Simulation summary

Ir1 Pd1 Rh1 (#164)
functional: HSE
density of states within about 0.2 eV of the Fermi level: 0.945 states/eV per atom

Ba3Al5 (P63/mmc), neutral Ba vacancy (14-fold site), 32-atom cell, Al-rich
functional: r²SCAN
formation energy: 1.44 eV

LiScTi2O6 (Pmc21), neutral O vacancy (next to 1 Li and 2 Ti), 40-atom cell, from the pure elements
functional: r²SCAN
formation energy: 6.12 eV

Ca2CdSb2 (Pnma)
functional: HSE
lattice constant a: 7.368 Å
lattice constant b: 4.622 Å
lattice constant c: 17.64 Å
density: 4.820 g/cm³
mean distance to the nearest neighbour: 2.989 Å
shortest distance between two atoms: 2.845 Å
experiment: a = 7.254, b = 4.603, c = 17.521 Å (120 K, diffraction, on the paper's own axes)

InSiS3 (C2/m), sheet, 1 layer
functional: HSE06+D3
remark: doubtful: this method may have relaxed the cell to another structure than the given one
electron affinity: 4.21 eV

beta1-trinickel silicide, Fe on the Si site (FeSi), 1/8 substitution
functional: HSE
density of states within about 0.4 eV of the Fermi level: 0.215 states/eV per atom
spin polarisation near the Fermi level: 45.30 %
net spin moment of the cell: 11.65 μB
largest spin moment on one atom: 3.517 μB

Ni4 O8 Sr1 (#166), Co on the Ni site (CoNi) (site 1 of 2), 6.25% Co substitution
functional: HSE
net spin moment of the cell: 7 μB
largest spin moment on one atom: 1.659 μB

H1 O2 Rb1 S1 (#12), N on the O site (NO) (site 2 of 3), 1/16 substitution
functional: LDA
net spin moment of the cell: 1 μB
largest spin moment on one atom: 0.606 μB

In1 Np2 Pt2 (#127)
functional: MACE-MPA-0 (machine-learned potential)
volume: 22.5 Å³/atom

Mo1 Nb2 Se6 (#12), two-dimensional crystal, 1-layer
functional: rev-vdW-DF2
work function: 5.34 eV

Ga3BAs4 (P1), neutral As vacancy (site 1 of 4), 32-atom cell
functional: MS1
calculated widest gap near the Fermi level: 0.539 eV
calculated gap between filled and empty levels: 0.000 eV

Ag2 In1 Zn1(100) (#139), slab thickness = 6.2 Å
functional: HSE
remark: doubtful
density of states within about 0.2 eV of the Fermi level: 0.398 states/eV per atom

Hg1 S3 Zn2(112̄0) (#160), slab thickness = 7.8 Å
functional: HSE
mean distance to the nearest neighbour: 2.322 Å
distance between the film's outermost nuclei: 6.729 Å
shortest distance between two atoms: 2.247 Å

Al3 Pd1 Si2 Y3, slab model of the (101̄0) surface, thickness t ≈ 12 Å (ordered-cell indices)
functional: GGA-PBEsol
lattice constant a: 4.210 Å
lattice constant b: 6.834 Å
mean distance to the nearest neighbour: 2.706 Å
height between the outermost atoms: 10.77 Å

Co1 La1 N3 (#2), neutral missing Co atom (VCo), 30-site supercell
functional: GGA-PBEsol
net spin moment of the cell: 1 μB
largest spin moment on one atom: 0.779 μB

ordered In₁.₅Ga₁.₅BAs₄ (#6), Mg on the In site (MgIn) (site 1 of 3), 1/6 substitution
functional: LDA
remark: doubtful: it includes the strain energy of another functional's geometry
substitution energy: -0.38 eV

Ba2Pt2Al (R-3m), (10-10) surface, 5.0 Å film
functional: HSE
remark: doubtful: the cells may differ in a second way, such as a distortion that only some of them made, so their differences needn't come from the stated change
work function: 2.57 eV

Fr1 Te2 V1(001) (#15), slab thickness = 5.6 Å
functional: r²SCAN
ionization energy: 4.63 eV

Ga7AlP2As6 (R3m), Fe substituting for Ga (site 6 of 7), 1 in 21
functional: SevenNet-0+D3(BJ) (machine-learned potential)
substitution energy: 1.23 eV

Cu2 Fe1 Ni1(110) (#99), slab thickness = 7.1 Å
functional: GGA-PBEsol
surface energy: 2.21 J/m2

ordered LiMg₀.₅Zn₀.₅N(112̄0) (#160), slab thickness = 3.5 Å
functional: r²SCAN
surface energy: 1.09 J/m2

Au3 In1 Sc2 (#164), neutral Au-on-In antisite defect (AuIn), vs. pure elements, 36 atoms/cell
functional: MACE-MPA-0 (machine-learned potential)
formation energy: 0.13 eV

ordered TaW₂.₅Mo₀.₅ (#55), neutral missing W atom (VW) (site 2 of 3), vs. pure elements, 32 atoms/cell
functional: GGA-PBEsol
formation energy: 4.83 eV

Al4 Ga3 P3 Sb4 (#8), neutral missing Ga atom (VGa) (next to 4 Sb), 42-site supercell
functional: GGA-PBEsol
calculated widest gap near the Fermi level: 0.247 eV
calculated gap between filled and empty levels: 0.000 eV

Ru6 Si5 Ti1 (#65)
functional: PET-OMat-S (machine-learned potential)
bulk modulus: 241 GPa

Mg4IrCu (P4/mmm), neutral C interstitial, 24-atom cell
functional: GGA-PBEsol
density of states within about 0.4 eV of the Fermi level: 0.312 states/eV per atom

SrCa5Se6 (P-62m)
functional: MACE-MPA-0 (machine-learned potential)
transverse speed of sound in a polycrystal: 2.739 km/s
elastic Debye temperature: 299.1 K

LaScNiP2 (P63mc), (10-10) surface, 3.5 Å film
functional: MACE-MPA-0 (machine-learned potential)
surface energy: 1.32 J/m2

Ag1 As2 Pd1 Sr1(100) (#129), slab thickness = 6.6 Å
functional: vdW-DF
work function: 4.03 eV

V2CdBr6, neutral Br vacancy (next to 1 Cd and 2 V) in a sheet, 27-atom cell
functional: HSE
remark: not the ground state
calculated widest gap near the Fermi level: 2.557 eV
calculated gap between filled and empty levels: 0.580 eV
net spin moment of the cell: 17 μB
largest spin moment on one atom: 2.544 μB

Rh1 Ru5 (#8)
functional: r²SCAN
shortest distance between two atoms: 2.616 Å

Ca2 Ir1 Pd3 Sn4 (#115), Pb on the Sn site (PbSn) (site 1 of 3), 1/16 substitution
functional: r²SCAN
lattice constant a: 4.409 Å
lattice constant c: 11.32 Å
mean distance from the doped site to its 4 nearest neighbours: 2.809 Å
change in volume per atom: 0.690 %